{"compound": "HfP₂S₆", "space_group": "Fdd2, #43", "system": "(001)-plane biaxial strain: +0.5%", "method": "TPSS", "hole mass (harmonic mean over directions) [m_e]": 1.658}
{"compound": "fluorite TiO2", "space_group": "Fm-3m", "method": "LDA", "hole mass (harmonic mean over directions) [m_e]": 0.575, "lab value": "TiO2 (anatase, I41/amd): hole mass 0.8 m_e (298 K)"}
{"compound": "NaAgB₂H₈", "space_group": "P3m1, #156", "method": "GW (G0W0 from PBE)", "calculated band gap [eV]": 5.54}
{"compound": "H₂CdGeO₄", "space_group": "Pm, #6", "method": "PBEsol", "electron effective mass [m_e]": 0.25}
{"compound": "YScInN₃", "space_group": "I4mm, #107", "method": "PBE", "elastic constant C13 [GPa]": 114.4, "elastic constant C33 [GPa]": 237.2, "elastic constant C44 [GPa]": 111.4, "Poisson's ratio (Hill average)": 0.243, "longitudinal speed of sound in a polycrystal [km/s]": 6.978, "transverse speed of sound in a polycrystal [km/s]": 4.067}
{"compound": "MgAl₂Se₄", "system": "sheet", "method": "WC", "electron affinity [eV]": 3.63}
{"compound": "wurtzite SiGe", "space_group": "P63mc", "system": "+1.2% uniaxial strain along [11-20]", "method": "PBEsol", "remark": "without LO-TO splitting", "highest zone-center phonon [cm-1]": 402, "lab value": "Si0.5Ge0.5 (diamond-type random alloy, Fd-3m): highest zone-centre phonon 490 cm⁻¹ (film, 300 K, Raman scattering)"}
{"compound": "Zn₃S₂Se", "space_group": "P3m1, #156", "method": "HSE06@PBE", "calculated smallest direct gap [eV]": 2.445}
{"compound": "ZrSiN₂O", "space_group": "P2₁, #4", "method": "r2SCAN", "bulk modulus [GPa]": 76}
{"compound": "ZrMoTe₈", "space_group": "P422, #89", "method": "PBE", "formation energy [eV/atom]": -0.35}
{"compound": "Pb₂ZrSnO₆", "space_group": "Amm2, #38", "system": "(001)-plane biaxial strain: -1%", "method": "PBEsol", "hole mass (harmonic mean over directions) [m_e]": 0.612, "energy relative to the unstrained cell [meV/atom]": 2.292, "mean in-plane stress, positive in tension [GPa]": -2.358}
{"compound": "SrFe₂PbO₆", "space_group": "P4/mmm, #123", "system": "under 4 GPa", "method": "LDA", "magnetic moment [μB/atom]": 0.62}
{"compound": "NaLiNi₄O₆", "space_group": "P3̄m1, #164", "method": "r2SCAN", "density of states within about 0.4 eV of the Fermi level [states/eV per atom]": 0.374, "spin polarisation near the Fermi level [%]": 95.81, "largest spin moment on one atom [μB]": 1.323}
{"compound": "MoWO₆", "space_group": "P4/mmm, #123", "system": "(001)-plane biaxial strain: +0.5%", "method": "PBE", "energy relative to the unstrained cell [meV/atom]": 1.118, "mean in-plane stress, positive in tension [GPa]": 2.942}
{"compound": "W7CrN8", "space_group": "P3m1", "method": "PBEsol", "formation energy [eV/atom]": -0.44}
{"compound": "MgNi2In", "space_group": "Fm-3m", "system": "on the lattice of MgAg2In", "method": "WC", "magnetic moment [μB/atom]": 0.00}
{"compound": "ScAuGe", "space_group": "P4₂/mmc, #131", "method": "PBE", "density [g/cm³]": 8.045, "mean distance to the nearest neighbour [Å]": 2.785}
{"compound": "NbWTe4", "space_group": "P-6m2", "system": "-0.5% uniaxial strain along [1-100]", "method": "rev-vdW-DF2", "density of states within about 0.2 eV of the Fermi level [states/eV per atom]": 0.596, "energy relative to the unstrained cell [meV/atom]": 0.254, "uniaxial stress, positive in tension [GPa]": -0.498}
{"compound": "MgZnW₂O₈", "space_group": "P2, #3", "method": "PET-OMAD-S+D3(BJ) (machine-learned potential)", "bulk modulus [GPa]": 155}
{"compound": "spinel GeFe₂O₄", "method": "revPBE", "density of states within about 0.4 eV of the Fermi level [states/eV per atom]": 0.487, "spin polarisation near the Fermi level [%]": -98.93, "largest spin moment on one atom [μB]": 3.588, "lab value": "ordered moment 3 μB (for Fe, give or take 0.1, in a non-coplanar order with six propagation vectors, by neutron diffraction, on a single crystal)"}
{"compound": "cubic perovskite BTO", "system": "(001)-plane biaxial strain: +0.8%", "method": "LDA", "energy relative to the unstrained cell [meV/atom]": 1.683, "mean in-plane stress, positive in tension [GPa]": 2.975}
{"compound": "WMoS₄", "space_group": "P6̄m2, #187", "system": "+1% [0001] uniaxial strain", "method": "HSE06@PBE", "calculated band gap [eV]": 1.47, "lab value": "unstrained WMoS4 (alloy, P63/mmc): band gap 1.4 eV (photoluminescence at ambient conditions)"}
{"compound": "Ba₃MgP₂O", "space_group": "P4/mmm, #123", "method": "PET-OMat-S (machine-learned potential)", "volume [Å³/atom]": 33.2}
{"compound": "Hf3ZrO8", "space_group": "P-42m", "system": "+1% biaxial strain in the (001) plane, other dimensions held", "method": "PET-MAD-S 1.6 (machine-learned potential)", "energy relative to the unstrained cell [meV/atom]": 4.183, "mean in-plane stress, positive in tension [GPa]": 5.948}
{"compound": "Rh (rhodium metal)", "space_group": "Fm3̄m, #225", "method": "PBEsol", "density of states within about 0.2 eV of the Fermi level [states/eV per atom]": 1.265, "mean Fermi velocity [10⁵ m/s]": 6.217, "shear modulus (Hill average) [GPa]": 175.1, "Young's modulus (Hill average) [GPa]": 438.8, "elastic constant C11 [GPa]": 472.1, "elastic constant C44 [GPa]": 211.7, "lab value": "shear modulus 147 GPa (fcc, 298 K, annealed), Young's modulus 379 GPa (fcc), C11 413 GPa (fcc, 300 K), C44 184 GPa (fcc, 300 K)"}
{"compound": "MgSnO₂", "space_group": "P4mm, #99", "method": "LDA", "electron effective mass [m_e]": 0.51}
{"compound": "SnGeS₂", "space_group": "Pmn2₁, #31", "system": "sheared by +3% between the [001] and [010] axes", "method": "rev-vdW-DF2", "calculated band gap [eV]": 0.80}
{"compound": "MgZn2Se3", "space_group": "P3m1", "system": "on the lattice of MgZn2S3", "method": "PBE", "calculated smallest direct gap [eV]": 2.158}
{"compound": "Au2O", "space_group": "Pn-3m", "method": "r2SCAN", "bulk modulus [GPa]": 114}
{"compound": "ScIn2GaO6", "space_group": "R3", "system": "+3% biaxial strain in the (10-10) plane, other dimensions held", "method": "RPBE", "calculated band gap [eV]": 2.11}
{"compound": "PtNiGe2", "space_group": "Pmn21", "system": "-3% uniaxial strain along [010], other dimensions held", "method": "PBE", "density of states within about 0.2 eV of the Fermi level [states/eV per atom]": 0.328}
{"compound": "SnPb₃O₄", "space_group": "I4mm, #107", "method": "GW (G0W0 from PBE)", "calculated smallest direct gap [eV]": 2.278}